Calculated properties

Task: estimate the PBE+D3(BJ) result for BiSbSe3 (Cm).
Answer: calculated band gap 0.21 eV

Q: What does SevenNet-0 (machine-learned potential) give for CdGeSi2O7 (C2)?
A: The G_VRH is 60.37 GPa, the E_VRH is 160.2 GPa, the Hill-averaged Poisson ratio is 0.327, the isotropic aggregate V_P is 7.033 km/s, the v_t (polycrystal) is 3.570 km/s and the Θ_D (elastic) is 531.5 K.

Task: estimate the PET-OMAD-S (machine-learned potential) result for SnSi7 (R3m) (+2% biaxial strain in the (0001) plane, other dimensions held).
Answer: elastic strain energy 9.830 meV atom⁻¹ and mean in-plane stress (negative in compression) 3.486 GPa

Task: estimate the GFN1-xTB (tight binding) result for In2PAs (R3m).
Answer: elastic stiffness coefficient c44 16.79 GPa, Hill-averaged Poisson ratio 0.356, Vickers hardness predicted by an empirical model 2.900 GPa, isotropic aggregate V_P 4.095 km/s, v_t (polycrystal) 1.938 km/s and Θ_D (elastic) 215.8 K

Task: estimate the PET-OMat-S (machine-learned potential) result for cubic RbPbBr3 (Pm-3m).
Answer: volume per atom 42.8 Å³/atom

Task: estimate the DFT (PBEsol) result for BaSrTi2O6 (P4/mmm) (at the lattice parameters of BaSrHf2O6) (remark: doubtful).
Answer: average electron effective mass 0.63 m₀

Task: estimate the DFT (PBEsol) result for PdSe (Fm-3m).
Answer: E_f -0.23 eV per atom

Task: estimate the DFT (PBEsol) result for MgZn2Te3 (Cm).
Answer: lowest Γ-point phonon frequency excluding acoustic modes (imaginary reported as negative) 36.71 1/cm

Q: What does r2SCAN0 give for Ga2AlAs3 (P-4m2) (ε_biax = +4.5% in the (110) plane, all other strains zero)?
A: The calculated band gap is 1.74 eV.

Task: estimate the DFT (PBE) result for TiMo2SnSe8 (C2/m) (-3% uniaxial strain along [001], other dimensions held).
Answer: DOS within ~0.4 eV of E_F 0.492 states/eV per atom

Task: estimate the PET-OMat-S (machine-learned potential) result for Na2MnCoAs2 (P-4m2).
Answer: G_VRH 26.81 GPa, E_VRH 65.98 GPa, elastic stiffness coefficient c11 88.06 GPa, elastic stiffness coefficient c12 19.22 GPa, elastic stiffness coefficient c13 26.76 GPa and elastic stiffness coefficient c33 53.00 GPa

Q: What does DFT (PBE) give for VW2MoS8 (P3m1) (under an applied pressure of 1 GPa)?
A: The net spin moment is 0.06 Bohr magnetons per atom.

Q: What does MACE-MPA-0 (machine-learned potential) give for Ba2ZrNbO6 (Fm-3m)?
A: The volume per atom is 14.9 Å³/atom.

Task: estimate the PET-MAD-S 1.6 (machine-learned potential) result for Ti2ZrC3 (P-3m1).
Answer: E_f -1.00 eV per atom

Task: estimate the r2SCAN meta-GGA result for In3GaO6 (R3) (-1% biaxial strain in the (0001) plane) (remark: doubtful).
Answer: direction-averaged hole mass m_h (harmonic mean) 1.597 m₀

Task: estimate the DFT (PBE) result for Pb3Be3S2Se4 (P4mm).
Answer: volume per atom 23.7 Å³/atom

Q: What does DFT (PBE) give for AlTaO4 (Pbcn) (biaxial ε_∥ = -2%, (100) plane) (remark: doubtful: the k-points may have missed a band edge, or a crossing of bands)?
A: The calculated band gap is 3.35 eV.

Q: What does DFT (PBEsol) give for ordered Ga0.5Sc0.5N (R3m)?
A: The lowest Γ-point phonon frequency excluding acoustic modes (imaginary reported as negative) is 124.1 1/cm.

Task: estimate the DFT (PBE) result for Ba2HfO4 (I4/mmm) (-3% uniaxial strain parallel to [001]).
Answer: volume per atom 16.9 Å³/atom

Q: What does DFT (PBEsol) give for B11 TiAg (P4/nmm) (+1.5% uniaxial strain along [100])?
A: The volume per atom is 16.7 Å³/atom.
In experiments on unstrained TiAg (P4/mmm), the volume is 17.17 Å³/atom (diffraction).

Task: estimate the PBE+U result for NaMnVO5 (Pmn21).
Answer: E_f -2.02 eV per atom

Q: What does r2SCAN+rVV10 give for BiSbSTe2 (R3m)?
A: The volume per atom is 30.9 Å³/atom.

Q: What does r2SCAN meta-GGA give for NbV2MoSe6 (R3) (remark: doubtful)?
A: The DOS within ~0.2 eV of E_F is 0.382 states/eV per atom, the DOS spin polarization near E_F is 8.01 % and the max. atomic spin moment m_s is 2.035 μ_B.

Task: estimate the r2SCAN meta-GGA result for CaTiO3 (Amm2).
Answer: volume per atom 11.6 Å³/atom
Experimentally, CaTiO3 (Pnma) has a volume of 11.17 Å³/atom (diffraction).

Q: What does PET-OMat-S (machine-learned potential) give for La2Ni5Cu5 (Amm2) (remark: without LO-TO splitting)?
A: The highest-frequency Γ mode without LO–TO splitting is 291 1/cm.

Task: estimate the DFT (PBEsol) result for BaPbZr2O6 (Pmm2) (+1% uniaxial strain parallel to [010]).
Answer: calculated band gap 3.33 eV

Q: What does DFT (PBEsol) give for ordered Sn0.5Ge0.5 (P3m1)?
A: The unit-cell parameter a is 4.309 Å, the c-axis length is 14.22 Å, the density ρ is 5.560 g/cm³, the average nearest-neighbor distance ⟨d_NN⟩ is 2.611 Å, the d_min(Sn–first shell) is 2.640 Å and the maximum first-shell bond length around tin is 2.801 Å.

Task: estimate the SCAN result for cubic CsPbF3.
Answer: E_f -2.72 eV per atom

Task: estimate the r2SCANh result for Y4Sb2Se3 (P-43m) (at the lattice parameters of Y4Sb2Te3).
Answer: calculated smallest direct gap 1.033 eV

Q: What does PBE+D3(BJ) give for ordered Mg0.125Zn0.875O (Cm) (uniaxial [100] strain of +3%, laterally clamped)?
A: The calculated band gap is 1.12 eV.

Task: estimate the MACE-MPA-0 (machine-learned potential) result for MoMnHgAl9 (P-6m2).
Answer: elastic stiffness coefficient c44 8.72 GPa

Q: What does revPBE+D3(BJ) give for a two-dimensional crystal of CaCl2 (ε_biax = -1.2% in plane)?
A: The calculated smallest direct gap is 6.135 eV.